Relaxed structures from a DFT study of Co on Ti's site in TiO2 (I41/amd)

They can include metastable forms and reference structures, such as a clean host or a free molecule. Learned potentials proposed many of the starting structures, and made any amorphous part.

A periodic cell (CoO48Ti23, net moment 3 μB), relaxed in HSE06:
72
Lattice="0 0 9.58 -7.5551 7.5551 0 -9.4438 -1.8888 4.79" pbc="T T T"
Ti -3.765 2.825 1.186
Ti -7.557 6.612 1.234
O -5.682 2.834 1.624
O -9.447 6.625 1.624
O -7.565 2.805 3.187
O -3.772 2.833 3.166
O -11.332 6.596 3.175
O -7.56 6.593 3.181
Ti -5.672 -0.942 3.595
Ti -5.657 2.834 3.588
Ti -9.443 2.903 3.614
Ti -9.46 6.643 3.605
O -5.644 0.946 4.004
O -1.881 0.944 4.008
O -13.214 4.721 4.007
O -9.442 4.716 4.029
O -5.664 4.725 4.009
O -9.442 0.943 4.114
O -9.448 -0.925 5.591
O -5.657 -0.949 5.563
O -13.243 2.837 5.562
O -9.446 2.816 5.591
O -5.656 2.84 5.565
O -9.447 6.612 5.576
Co -9.448 0.94 5.886
Ti -5.681 0.946 5.978
Ti -1.891 0.954 5.996
Ti -13.22 4.719 5.984
Ti -9.438 4.713 6.024
Ti -5.659 4.721 5.986
O -11.366 0.95 6.38
O -7.522 0.954 6.38
O -3.762 0.959 6.414
O -15.11 4.737 6.414
O -11.333 4.719 6.413
O -7.552 4.722 6.415
O -9.444 0.935 7.849
O -5.67 0.929 7.956
O -1.879 0.953 7.977
O -13.22 4.714 7.969
O -9.438 4.722 7.971
O -5.665 4.72 7.966
Ti -7.576 0.935 8.326
Ti -11.315 0.956 8.33
Ti -3.789 0.946 8.378
Ti -15.105 4.724 8.39
Ti -11.341 4.723 8.391
Ti -7.542 4.692 8.396
O -7.561 -0.94 8.797
O -11.313 2.827 8.797
O -7.55 2.832 8.798
O -3.785 2.83 8.794
O -11.321 6.606 8.798
O -7.545 6.616 8.819
O -11.302 0.945 10.343
O -7.599 0.945 10.343
O -3.801 0.938 10.355
O -15.116 4.726 10.358
O -11.34 4.719 10.358
O -7.563 4.722 10.366
Ti -7.56 -0.929 10.774
Ti -11.323 2.813 10.775
Ti -7.553 2.817 10.786
Ti -11.336 6.607 10.775
O -9.441 -0.945 11.217
O -5.672 -0.935 11.197
O -13.216 2.837 11.197
O -9.447 2.851 11.215
O -7.559 -0.928 12.764
O -11.326 2.803 12.763
Ti -9.446 -1.013 13.191
Ti -13.217 2.835 13.173

A periodic cell (CoO48Ti23, net moment 5 μB), relaxed in HSE06:
72
Lattice="0 0 9.58 -7.5551 7.5551 0 -9.4438 -1.8888 4.79" pbc="T T T"
Ti -3.761 2.828 1.187
Ti -7.555 6.621 1.208
O -5.667 2.844 1.616
O -9.444 6.62 1.619
O -7.554 2.815 3.174
O -3.769 2.825 3.166
O -11.331 6.603 3.174
O -7.556 6.597 3.179
Ti -5.667 -0.945 3.59
Ti -9.444 2.846 3.594
Ti -5.662 2.834 3.585
Ti -9.446 6.616 3.604
O -9.439 0.942 4.04
O -5.653 0.945 4.008
O -1.876 0.944 4.01
O -13.214 4.721 4.009
O -9.437 4.714 4.017
O -5.659 4.721 4.009
O -9.452 -0.938 5.575
O -5.674 -0.944 5.565
O -13.228 2.834 5.565
O -9.447 2.828 5.573
O -5.674 2.834 5.566
O -9.456 6.609 5.569
Co -9.444 0.934 5.973
Ti -5.682 0.944 5.977
Ti -1.897 0.94 5.988
Ti -13.219 4.72 5.988
Ti -9.44 4.701 5.997
Ti -5.667 4.721 5.987
O -11.329 0.953 6.403
O -7.56 0.951 6.404
O -3.778 0.952 6.406
O -15.11 4.733 6.411
O -11.334 4.723 6.41
O -7.556 4.731 6.41
O -9.443 0.937 7.936
O -5.673 0.937 7.956
O -1.889 0.944 7.963
O -13.22 4.714 7.966
O -9.442 4.717 7.968
O -5.666 4.714 7.965
Ti -11.331 0.949 8.379
Ti -7.559 0.943 8.377
Ti -3.786 0.946 8.375
Ti -15.11 4.721 8.387
Ti -11.335 4.726 8.387
Ti -7.556 4.72 8.392
O -7.556 -0.941 8.801
O -11.319 2.829 8.802
O -7.553 2.833 8.801
O -3.775 2.831 8.797
O -11.325 6.61 8.798
O -7.547 6.618 8.809
O -11.335 0.945 10.359
O -7.565 0.945 10.36
O -3.786 0.945 10.356
O -15.114 4.722 10.359
O -11.34 4.723 10.359
O -7.559 4.724 10.36
Ti -7.554 -0.941 10.777
Ti -11.329 2.826 10.779
Ti -7.547 2.832 10.78
Ti -11.328 6.608 10.777
O -9.443 -0.942 11.201
O -5.666 -0.938 11.196
O -13.222 2.841 11.196
O -9.445 2.845 11.201
O -7.556 -0.94 12.755
O -11.33 2.814 12.756
Ti -9.447 -0.957 13.168
Ti -13.223 2.837 13.17

A periodic cell (CoO48Ti23, net moment 1 μB), relaxed in HSE06 with forces of up to 0.14 eV/Å left:
72
Lattice="0 0 9.58 -7.5551 7.5551 0 -9.4438 -1.8888 4.79" pbc="T T T"
Ti -3.748 2.829 1.163
Ti -7.561 6.628 1.236
O -5.659 2.837 1.603
O -9.454 6.604 1.632
O -3.74 2.827 3.131
O -7.542 2.816 3.178
O -11.336 6.59 3.179
O -7.561 6.587 3.191
Ti -5.676 -0.946 3.589
Ti -9.438 2.839 3.638
Ti -5.654 2.845 3.571
Ti -9.456 6.612 3.616
O -1.884 0.935 4.007
O -5.642 0.952 3.996
O -13.213 4.723 4.007
O -9.436 4.694 4.046
O -5.645 4.724 4.006
O -9.426 0.939 4.134
O -9.459 -0.92 5.631
O -5.684 -0.941 5.562
O -13.23 2.838 5.559
O -9.454 2.808 5.62
O -5.656 2.844 5.552
O -9.445 6.607 5.58
Co -9.443 0.931 5.964
Ti -1.893 0.94 5.988
Ti -5.692 0.954 5.953
Ti -13.22 4.722 5.989
Ti -9.437 4.686 6.02
Ti -5.661 4.724 5.989
O -11.288 0.976 6.345
O -7.601 0.984 6.343
O -3.787 0.954 6.396
O -15.11 4.728 6.417
O -11.337 4.734 6.416
O -7.547 4.731 6.421
O -9.442 0.897 7.852
O -5.702 0.938 7.924
O -1.899 0.951 7.97
O -13.22 4.712 7.969
O -9.438 4.731 7.978
O -5.663 4.729 7.968
Ti -11.315 0.944 8.339
Ti -7.575 0.944 8.34
Ti -3.793 0.938 8.365
Ti -15.107 4.728 8.388
Ti -11.338 4.718 8.388
Ti -7.548 4.722 8.401
O -7.558 -0.941 8.796
O -11.302 2.824 8.794
O -7.564 2.837 8.795
O -3.789 2.828 8.786
O -11.343 6.609 8.798
O -7.551 6.636 8.839
O -11.314 0.94 10.332
O -7.586 0.948 10.332
O -3.783 0.94 10.346
O -15.121 4.729 10.361
O -11.334 4.715 10.359
O -7.564 4.724 10.369
Ti -7.568 -0.931 10.778
Ti -11.313 2.813 10.778
Ti -7.551 2.829 10.779
Ti -11.332 6.605 10.779
O -9.45 -0.917 11.227
O -5.675 -0.931 11.197
O -13.213 2.836 11.197
O -9.439 2.817 11.225
O -7.562 -0.935 12.763
O -11.323 2.804 12.762
Ti -9.451 -0.952 13.212
Ti -13.214 2.842 13.168

A periodic cell (CoO48Ti23, charge +4, net moment 5 μB), relaxed in HSE06 with forces of up to 0.13 eV/Å left:
72
Lattice="0 0 9.58 -7.5551 7.5551 0 -9.4438 -1.8888 4.79" pbc="T T T"
Ti -3.83 2.87 1.177
Ti -7.52 6.378 1.305
O -9.405 6.722 1.606
O -5.703 2.838 1.655
O -7.605 2.725 3.208
O -3.8 2.855 3.224
O -7.549 6.523 3.206
O -11.305 6.634 3.153
Ti -9.507 3.012 3.532
Ti -5.624 -0.95 3.597
Ti -5.734 2.827 3.614
Ti -9.443 6.7 3.564
O -5.614 0.944 4.001
O -1.791 1.001 3.99
O -13.22 4.734 3.998
O -9.471 4.749 4.03
O -5.685 4.704 4.032
O -9.561 0.89 4.153
O -5.589 -0.937 5.554
O -13.243 2.845 5.563
O -9.297 2.837 5.597
O -5.765 2.8 5.593
O -9.484 6.671 5.57
Ti -5.384 0.94 5.92
Ti -1.811 1.069 5.913
Co -9.571 1.213 5.949
O -9.246 -0.801 5.978
O -8.099 -0.241 5.99
Ti -13.202 4.724 5.985
Ti -5.663 4.681 5.995
Ti -9.451 4.913 6.049
O -11.417 0.944 6.42
O -3.682 1.015 6.408
O -15.102 4.718 6.419
O -11.314 4.684 6.406
O -7.559 4.768 6.435
O -5.938 0.932 7.71
O -9.35 1.155 7.725
O -1.854 1.062 8.015
O -13.217 4.744 7.963
O -9.438 4.829 7.981
O -5.681 4.753 7.976
Ti -11.447 1.033 8.312
Ti -3.671 0.977 8.437
Ti -15.075 4.69 8.393
Ti -7.551 4.668 8.36
Ti -11.343 4.756 8.378
Ti -7.594 0.945 8.517
O -7.629 -0.954 8.817
O -3.88 2.835 8.801
O -11.335 2.866 8.799
O -7.568 2.859 8.824
O -11.359 6.66 8.77
O -7.536 6.697 8.927
O -11.239 0.985 10.348
O -3.795 0.964 10.336
O -7.596 0.936 10.367
O -15.045 4.703 10.379
O -7.559 4.671 10.411
O -11.314 4.757 10.358
Ti -7.44 -1.037 10.758
Ti -7.56 2.781 10.838
Ti -11.362 2.879 10.766
Ti -11.293 6.627 10.761
O -9.427 -1.066 11.179
O -5.645 -0.936 11.179
O -13.222 2.797 11.195
O -9.461 2.916 11.221
O -7.55 -0.872 12.759
O -11.341 2.789 12.782
Ti -9.402 -1.084 12.996
Ti -13.255 2.854 13.177

A periodic cell (CoO48Ti23, charge +5), relaxed in DD-RSH-CAM with forces of up to 0.24 eV/Å left:
72
Lattice="0 0 9.58 -7.5551 7.5551 0 -9.4438 -1.8888 4.79" pbc="T T T"
Ti -4.006 2.871 1.111
Ti -7.539 6.302 1.279
O -5.764 2.835 1.637
O -9.396 6.682 1.619
O -11.296 6.631 3.139
O -7.644 2.706 3.194
O -3.848 2.84 3.184
O -7.543 6.561 3.186
Ti -9.522 3.043 3.544
Ti -9.418 6.722 3.547
Ti -5.598 -0.975 3.568
Ti -5.786 2.798 3.643
O -5.59 0.924 3.99
O -1.795 1.02 3.993
O -13.246 4.713 4.001
O -5.713 4.682 4.043
O -9.453 4.764 4.015
O -9.655 0.769 4.468
O -5.511 -0.979 5.532
O -13.245 2.825 5.539
O -9.451 6.691 5.55
O -5.757 2.769 5.571
O -9.5 2.925 5.572
O -7.567 0.25 5.684
Ti -5.369 0.907 5.9
Ti -1.803 1.021 5.96
Co -9.914 1.402 6.005
Ti -13.206 4.7 5.983
Ti -5.707 4.683 5.997
O -8.186 -0.67 6.083
Ti -9.491 4.942 6.069
O -11.452 1.03 6.439
O -3.689 0.984 6.41
O -15.098 4.629 6.43
O -11.326 4.705 6.434
O -7.6 4.681 6.419
O -9.248 1.049 7.494
O -5.86 0.901 7.748
O -1.88 1.006 7.962
O -13.225 4.721 7.966
O -5.735 4.745 7.97
O -9.442 4.856 7.976
Ti -7.581 4.538 8.334
Ti -3.665 0.949 8.425
Ti -15.091 4.655 8.401
Ti -11.375 4.749 8.399
Ti -7.5 0.861 8.487
Ti -11.577 1.011 8.455
O -7.598 -0.977 8.827
O -11.317 2.845 8.804
O -7.634 2.778 8.787
O -3.925 2.823 8.794
O -11.36 6.647 8.797
O -7.542 6.902 9.095
O -7.553 0.912 10.335
O -11.376 0.981 10.348
O -3.765 0.972 10.341
O -7.604 4.619 10.335
O -15.116 4.685 10.378
O -11.335 4.74 10.351
Ti -7.47 -1.053 10.796
Ti -7.643 2.73 10.818
Ti -11.403 2.89 10.787
Ti -11.304 6.632 10.762
O -5.643 -0.966 11.183
O -9.429 -0.943 11.232
O -13.266 2.819 11.209
O -9.489 2.863 11.225
O -7.539 -0.886 12.741
O -11.362 2.813 12.758
Ti -9.404 -0.946 13.09
Ti -13.279 2.865 13.156

A periodic cell (CoO48Ti23, charge +5, net moment 4 μB), relaxed in DD-RSH-CAM with forces of up to 0.18 eV/Å left:
72
Lattice="0 0 9.58 -7.5551 7.5551 0 -9.4438 -1.8888 4.79" pbc="T T T"
Ti -3.973 2.839 1.164
Ti -7.533 6.287 1.273
O -9.394 6.698 1.584
O -5.758 2.844 1.661
O -11.307 6.676 3.131
O -7.667 2.733 3.18
O -7.54 6.621 3.161
O -3.941 2.867 3.282
Ti -9.52 3.159 3.505
Ti -9.429 6.762 3.523
Ti -5.596 -0.977 3.587
Ti -5.822 2.808 3.664
O -9.456 4.872 3.9
O -5.631 0.921 4.008
O -1.826 1.042 4.014
O -13.228 4.712 4.015
O -5.768 4.691 4.053
O -9.613 0.722 4.225
O -9.379 3.028 5.433
O -9.458 6.688 5.522
O -5.582 -0.966 5.553
O -13.212 2.811 5.565
O -5.766 2.77 5.598
O -7.727 0.401 5.713
Ti -5.356 0.903 5.899
Ti -1.812 1.013 5.936
Co -10.04 1.524 6.011
Ti -13.202 4.692 5.989
Ti -5.681 4.681 6.01
Ti -9.458 4.908 6.022
O -8.289 -0.552 6.103
O -3.672 0.962 6.402
O -15.105 4.633 6.421
O -11.318 4.708 6.415
O -7.569 4.766 6.441
O -11.541 0.838 6.549
O -5.76 0.905 7.779
O -9.24 1.044 7.786
O -9.439 4.802 7.946
O -1.848 1.034 7.988
O -13.224 4.709 7.957
O -5.708 4.708 7.987
Ti -7.574 4.581 8.338
Ti -3.693 0.949 8.428
Ti -15.095 4.649 8.384
Ti -11.357 4.749 8.378
Ti -11.67 1.006 8.479
Ti -7.389 0.874 8.597
O -7.569 -0.967 8.823
O -11.325 2.831 8.786
O -7.647 2.767 8.767
O -3.869 2.821 8.824
O -11.324 6.636 8.782
O -7.53 6.745 9.023
O -3.853 0.944 10.324
O -11.326 4.737 10.336
O -7.465 0.902 10.403
O -11.385 0.981 10.385
O -7.593 4.598 10.354
O -15.059 4.676 10.368
Ti -7.43 -1.089 10.792
Ti -7.637 2.738 10.845
Ti -11.383 2.875 10.782
Ti -11.298 6.608 10.753
O -9.417 -1.049 11.157
O -5.633 -1.015 11.194
O -13.254 2.809 11.221
O -9.49 2.87 11.173
O -7.548 -0.917 12.738
O -11.344 2.827 12.77
Ti -9.408 -1.101 12.97
Ti -13.262 2.849 13.176

A periodic cell (CoO48Ti23, charge +4, net moment 3 μB), relaxed in DD-RSH-CAM with forces of up to 0.16 eV/Å left:
72
Lattice="0 0 9.58 -7.5551 7.5551 0 -9.4438 -1.8888 4.79" pbc="T T T"
Ti -3.875 2.847 1.168
Ti -7.521 6.329 1.292
O -5.728 2.83 1.648
O -9.39 6.71 1.601
O -11.303 6.651 3.138
O -7.629 2.733 3.185
O -3.864 2.861 3.209
O -7.543 6.541 3.185
Ti -5.615 -0.969 3.585
Ti -5.778 2.817 3.618
Ti -9.519 3.067 3.574
Ti -9.43 6.722 3.567
O -5.597 0.933 3.999
O -1.792 1.02 3.999
O -13.226 4.726 4.014
O -5.709 4.691 4.048
O -9.471 4.807 3.975
O -9.687 0.919 4.127
O -9.397 2.934 5.51
O -9.439 6.671 5.536
O -5.628 -0.946 5.552
O -13.235 2.829 5.558
O -5.764 2.778 5.585
O -8.817 -0.614 5.895
Ti -5.384 0.909 5.893
Ti -1.806 1.004 5.94
Co -9.694 1.198 5.983
Ti -13.207 4.707 5.989
Ti -5.666 4.675 6.002
Ti -9.456 4.823 6.016
O -7.902 0.296 6.083
O -3.687 0.962 6.393
O -15.109 4.678 6.423
O -11.328 4.737 6.417
O -7.56 4.765 6.444
O -11.434 0.894 6.464
O -5.778 0.931 7.787
O -9.415 1.194 7.842
O -1.851 1.027 7.993
O -13.226 4.727 7.959
O -5.696 4.717 7.98
O -9.439 4.783 7.955
Ti -7.571 4.631 8.341
Ti -11.566 1.019 8.397
Ti -3.691 0.96 8.424
Ti -15.088 4.668 8.389
Ti -11.347 4.756 8.378
Ti -7.44 0.885 8.506
O -7.623 -0.958 8.809
O -7.634 2.794 8.772
O -3.839 2.828 8.811
O -11.341 2.851 8.798
O -11.33 6.64 8.786
O -7.543 6.721 8.978
O -7.487 0.91 10.337
O -3.822 0.949 10.321
O -11.308 4.741 10.345
O -11.339 0.97 10.351
O -7.575 4.631 10.371
O -15.067 4.697 10.362
Ti -7.451 -1.052 10.778
Ti -7.611 2.749 10.825
Ti -11.356 2.859 10.777
Ti -11.287 6.61 10.763
O -9.412 -1.018 11.218
O -5.643 -0.986 11.195
O -13.241 2.807 11.211
O -9.47 2.844 11.203
O -7.544 -0.879 12.748
O -11.35 2.839 12.757
Ti -9.39 -1.062 13.049
Ti -13.256 2.849 13.175

A periodic cell (CoO48Ti23, charge +3), relaxed in DD-RSH-CAM with forces of up to 0.13 eV/Å left:
72
Lattice="0 0 9.58 -7.5551 7.5551 0 -9.4438 -1.8888 4.79" pbc="T T T"
Ti -3.903 2.844 1.144
Ti -7.565 6.336 1.281
O -5.697 2.826 1.602
O -9.437 6.608 1.651
O -7.577 2.75 3.148
O -3.751 2.829 3.094
O -7.565 6.528 3.204
O -11.334 6.588 3.16
Ti -5.655 -0.97 3.58
Ti -9.529 2.846 3.611
Ti -5.658 2.799 3.587
Ti -9.463 6.612 3.595
O -5.59 0.934 3.976
O -1.851 0.934 4.003
O -13.259 4.716 4.013
O -5.657 4.684 4.021
O -9.473 4.676 4.065
O -9.658 0.951 4.167
O -5.69 -0.954 5.537
O -13.223 2.823 5.55
O -5.699 2.788 5.547
O -9.442 2.801 5.582
O -9.434 6.61 5.571
O -8.48 -0.2 5.925
Ti -5.462 0.917 5.917
Ti -1.843 0.951 5.939
Ti -13.235 4.713 5.988
Ti -5.681 4.684 5.978
Ti -9.471 4.793 6.02
Co -9.633 1.137 6.078
O -7.7 0.807 6.233
O -11.277 0.953 6.336
O -3.744 0.924 6.359
O -15.124 4.675 6.439
O -11.339 4.726 6.422
O -7.572 4.65 6.398
O -5.772 0.909 7.816
O -9.468 1.043 7.887
O -1.931 0.994 7.912
O -13.23 4.718 7.955
O -9.43 4.773 7.967
O -5.717 4.758 7.962
Ti -7.569 4.457 8.305
Ti -7.561 0.836 8.45
Ti -11.358 0.986 8.426
Ti -3.741 0.95 8.39
Ti -15.107 4.66 8.381
Ti -11.36 4.745 8.38
O -7.569 2.75 8.736
O -7.591 -0.984 8.8
O -11.356 2.845 8.803
O -3.873 2.827 8.777
O -11.351 6.621 8.802
O -7.587 7.17 9.262
O -7.56 0.914 10.322
O -11.347 0.952 10.319
O -3.759 0.953 10.322
O -7.589 4.637 10.271
O -11.327 4.724 10.347
O -15.129 4.688 10.366
Ti -7.491 -1.04 10.791
Ti -7.624 2.738 10.849
Ti -11.379 2.864 10.774
Ti -11.312 6.605 10.767
O -5.652 -0.974 11.174
O -9.448 -0.922 11.192
O -13.256 2.809 11.2
O -9.474 2.795 11.219
O -7.546 -0.86 12.698
O -11.371 2.853 12.733
Ti -9.449 -0.762 13.064
Ti -13.263 2.849 13.162

A periodic cell (CoO48Ti23, charge +3, net moment 6 μB), relaxed in DD-RSH-CAM with forces of up to 0.49 eV/Å left:
72
Lattice="0 0 9.58 -7.5551 7.5551 0 -9.4438 -1.8888 4.79" pbc="T T T"
Ti -3.92 2.83 1.148
Ti -7.563 6.345 1.297
O -9.448 6.599 1.633
O -5.752 2.83 1.651
O -11.341 6.639 3.143
O -7.645 2.766 3.173
O -7.558 6.617 3.189
O -3.922 2.854 3.264
Ti -5.639 -0.981 3.579
Ti -5.799 2.802 3.638
Ti -9.534 2.974 3.606
Ti -9.465 6.667 3.563
O -5.642 0.918 3.992
O -1.88 0.996 3.994
O -13.26 4.702 4.013
O -9.479 4.785 3.954
O -5.741 4.691 4.054
O -9.602 0.913 4.207
O -5.563 -0.982 5.535
O -9.452 3.016 5.518
O -9.427 6.661 5.532
O -13.238 2.813 5.555
O -5.739 2.773 5.581
O -7.933 -0.475 5.824
O -7.575 0.653 5.827
Ti -5.372 0.917 5.904
Ti -1.809 0.977 5.929
Ti -13.207 4.685 5.994
Ti -5.68 4.689 6.002
Ti -9.462 4.831 6.007
Co -9.825 1.309 6.05
O -3.692 0.96 6.384
O -11.333 4.725 6.428
O -7.568 4.686 6.413
O -11.543 0.903 6.519
O -15.106 4.633 6.455
O -9.185 0.939 7.721
O -5.798 0.883 7.758
O -1.916 0.982 7.931
O -13.221 4.677 7.966
O -5.724 4.741 7.986
O -9.422 4.784 7.961
Ti -7.576 4.44 8.307
Ti -3.72 0.922 8.408
Ti -11.632 0.971 8.424
Ti -15.099 4.653 8.388
Ti -11.352 4.717 8.379
Ti -7.522 0.811 8.517
O -7.526 -1.021 8.833
O -7.566 2.74 8.781
O -11.319 2.819 8.788
O -3.883 2.812 8.813
O -11.346 6.612 8.783
O -7.57 7.266 9.35
O -3.832 0.926 10.319
O -11.344 4.713 10.335
O -7.599 4.653 10.255
O -7.559 0.903 10.365
O -11.384 0.963 10.359
O -15.129 4.676 10.4
Ti -7.477 -1.071 10.814
Ti -7.626 2.745 10.827
Ti -11.36 2.837 10.777
Ti -11.321 6.586 10.757
O -5.651 -1.01 11.179
O -9.437 -0.906 11.179
O -13.263 2.803 11.213
O -9.482 2.829 11.2
O -7.544 -0.89 12.715
O -11.375 2.843 12.743
Ti -9.465 -0.745 13.051
Ti -13.273 2.844 13.168

A periodic cell (CoO48Ti23, charge +2, net moment 3 μB), relaxed in DD-RSH-CAM with forces of up to 0.14 eV/Å left:
72
Lattice="0 0 9.58 -7.5551 7.5551 0 -9.4438 -1.8888 4.79" pbc="T T T"
Ti -3.761 2.842 1.136
Ti -7.549 6.443 1.21
O -5.656 2.837 1.595
O -9.421 6.633 1.618
O -7.552 2.821 3.141
O -3.809 2.828 3.148
O -7.561 6.524 3.188
O -11.312 6.596 3.153
Ti -9.47 2.775 3.476
Ti -5.633 -0.965 3.582
Ti -5.708 2.843 3.581
Ti -9.425 6.616 3.574
O -9.451 0.941 4.002
O -5.666 0.94 4.013
O -1.856 0.953 3.999
O -13.216 4.722 4.001
O -5.655 4.719 4.007
O -9.452 4.654 4.095
O -5.663 -0.952 5.547
O -13.237 2.843 5.547
O -5.692 2.834 5.54
O -9.448 6.654 5.555
O -9.429 -0.906 5.801
O -9.435 2.791 5.786
Ti -5.692 0.939 5.929
Ti -1.943 1.011 5.977
Ti -13.223 4.723 5.984
Ti -5.675 4.713 5.973
Ti -9.456 4.886 6.001
Co -9.452 0.945 6.077
O -7.58 0.949 6.443
O -3.789 0.945 6.388
O -11.301 0.962 6.444
O -11.318 4.697 6.403
O -7.58 4.704 6.408
O -15.129 4.754 6.406
O -5.631 0.943 7.943
O -1.889 0.948 7.931
O -13.221 4.717 7.935
O -5.686 4.734 7.943
O -9.439 4.798 7.976
O -9.445 0.938 8.176
Ti -7.393 0.928 8.388
Ti -3.732 0.934 8.371
Ti -11.493 0.959 8.397
Ti -15.113 4.712 8.375
Ti -11.334 4.73 8.376
Ti -7.575 4.715 8.363
O -7.575 -0.939 8.791
O -11.304 2.825 8.793
O -7.585 2.821 8.787
O -3.769 2.838 8.801
O -11.336 6.611 8.797
O -7.549 6.676 8.886
O -3.752 0.946 10.332
O -15.128 4.722 10.337
O -11.322 4.721 10.336
O -7.557 4.676 10.344
O -7.472 0.93 10.353
O -11.424 0.958 10.355
Ti -7.51 -0.97 10.766
Ti -7.504 2.761 10.762
Ti -11.374 2.856 10.77
Ti -11.322 6.619 10.762
O -5.645 -0.958 11.191
O -9.436 -0.895 11.202
O -9.45 2.788 11.203
O -13.243 2.854 11.191
O -7.539 -0.955 12.726
O -11.345 2.835 12.726
Ti -9.409 -0.889 13.052
Ti -13.252 2.855 13.16

A periodic cell (CoO48Ti23, charge +2, net moment 7 μB), relaxed in DD-RSH-CAM with forces of up to 0.19 eV/Å left:
72
Lattice="0 0 9.58 -7.5551 7.5551 0 -9.4438 -1.8888 4.79" pbc="T T T"
Ti -3.791 2.841 1.151
Ti -7.54 6.429 1.205
O -5.67 2.828 1.605
O -9.419 6.632 1.61
O -7.56 2.816 3.153
O -3.822 2.833 3.166
O -7.552 6.534 3.179
O -11.314 6.619 3.151
Ti -9.466 2.814 3.49
Ti -5.631 -0.959 3.587
Ti -5.717 2.84 3.602
Ti -9.421 6.625 3.56
O -5.672 0.94 4.023
O -1.847 0.971 3.997
O -13.215 4.72 4.006
O -5.662 4.718 4.015
O -9.446 0.943 4.079
O -9.461 4.7 4.06
O -5.657 -0.953 5.548
O -9.437 6.675 5.545
O -13.233 2.836 5.551
O -5.695 2.833 5.553
O -9.413 -0.997 5.73
O -9.427 2.885 5.728
Ti -5.693 0.933 5.95
Co -9.5 0.942 6.027
Ti -1.934 1.014 5.981
Ti -13.219 4.722 5.982
Ti -5.67 4.711 5.976
Ti -9.457 4.902 5.997
O -7.558 0.923 6.446
O -3.776 0.947 6.402
O -11.323 0.963 6.449
O -15.122 4.738 6.402
O -11.318 4.705 6.399
O -7.576 4.711 6.402
O -1.878 0.956 7.948
O -13.218 4.719 7.936
O -5.681 4.714 7.943
O -5.621 0.94 7.962
O -9.445 4.788 7.968
O -9.455 0.944 8.103
Ti -7.388 0.924 8.374
Ti -3.723 0.936 8.383
Ti -11.507 0.961 8.411
Ti -15.111 4.715 8.376
Ti -11.331 4.729 8.377
Ti -7.576 4.707 8.351
O -7.58 -0.943 8.79
O -11.304 2.829 8.798
O -7.594 2.805 8.777
O -3.774 2.837 8.811
O -11.328 6.613 8.804
O -7.545 6.633 8.85
O -7.486 0.926 10.35
O -3.75 0.949 10.342
O -15.121 4.724 10.341
O -11.323 4.722 10.342
O -7.56 4.656 10.334
O -11.416 0.964 10.361
Ti -7.509 -0.975 10.765
Ti -7.518 2.754 10.756
Ti -11.373 2.867 10.775
Ti -11.325 6.623 10.764
O -5.649 -0.957 11.191
O -9.431 -0.894 11.215
O -9.452 2.792 11.213
O -13.235 2.858 11.195
O -7.538 -0.954 12.738
O -11.34 2.832 12.741
Ti -9.402 -0.924 13.068
Ti -13.25 2.85 13.165

A periodic cell (CoO48Ti23, charge +1, net moment 2 μB), relaxed in DD-RSH-CAM with forces of up to 0.21 eV/Å left:
72
Lattice="0 0 9.58 -7.5551 7.5551 0 -9.4438 -1.8888 4.79" pbc="T T T"
Ti -3.765 2.841 1.161
Ti -7.55 6.576 1.182
O -5.677 2.841 1.621
O -9.443 6.584 1.625
O -7.573 2.837 3.16
O -3.841 2.829 3.189
O -11.321 6.61 3.165
O -7.557 6.593 3.156
Ti -9.475 2.788 3.494
Ti -5.655 -0.95 3.589
Ti -5.738 2.841 3.596
Ti -9.437 6.601 3.564
O -5.681 0.943 4.023
O -9.44 0.977 4.008
O -1.859 0.957 3.996
O -13.225 4.722 4.01
O -5.682 4.728 4.015
O -9.451 4.675 4.078
O -9.446 -0.982 5.55
O -13.244 2.84 5.545
O -9.442 6.648 5.55
O -5.65 -0.95 5.554
O -5.676 2.841 5.552
O -9.448 2.806 5.754
Co -9.434 0.777 6.015
Ti -5.661 0.944 5.958
Ti -1.881 1.004 5.979
Ti -13.229 4.72 5.979
Ti -5.676 4.723 5.973
Ti -9.449 4.869 6.011
O -3.759 0.948 6.417
O -15.111 4.716 6.411
O -11.323 4.688 6.403
O -7.576 4.697 6.401
O -11.382 0.983 6.472
O -7.495 0.958 6.478
O -1.863 0.947 7.947
O -13.218 4.728 7.947
O -5.679 4.709 7.941
O -5.595 0.941 7.987
O -9.447 4.77 7.968
O -9.442 0.902 8.056
Ti -7.36 0.942 8.395
Ti -3.699 0.938 8.386
Ti -11.52 0.952 8.384
Ti -15.116 4.721 8.373
Ti -11.336 4.727 8.379
Ti -7.565 4.733 8.379
O -7.572 -0.931 8.792
O -11.309 2.822 8.795
O -7.578 2.818 8.795
O -3.752 2.835 8.811
O -11.314 6.608 8.81
O -7.532 6.614 8.8
O -15.124 4.731 10.339
O -11.345 4.713 10.339
O -7.565 4.709 10.334
O -7.496 0.944 10.365
O -3.756 0.943 10.35
O -11.397 0.956 10.36
Ti -7.55 -0.948 10.774
Ti -7.523 2.813 10.756
Ti -11.37 2.85 10.767
Ti -11.336 6.614 10.772
O -5.658 -0.951 11.201
O -9.435 -0.901 11.197
O -9.456 2.808 11.205
O -13.239 2.853 11.193
O -7.543 -0.947 12.736
O -11.351 2.841 12.735
Ti -9.411 -0.917 13.158
Ti -13.247 2.844 13.166
